Calculations on the (11-20) surface of Co2AsI (P-6m2) (10.8 Å film) with r²SCAN yield a calculated band gap of 0.00 eV.
Calculations on an ultrathin sheet of 1T-titanium(IV) selenide (No. 164) (3 layers) with r²SCAN yield a calculated band gap of 0.00 eV. As measured, TiSe2 (normal phase, 2 trilayers, P-3m1) has a band gap of 0.05 eV (few layers, film, 2 layers, 300 K, ARPES lineshape fitting).
Calculations on an ultrathin sheet of ZnPbTe2 (No. 186) (3 layers) with LDA yield a calculated band gap of 0.50 eV.
Calculations on MoWSe3S (No. 156) with GLLB-SC yield a calculated band gap of 1.13 eV.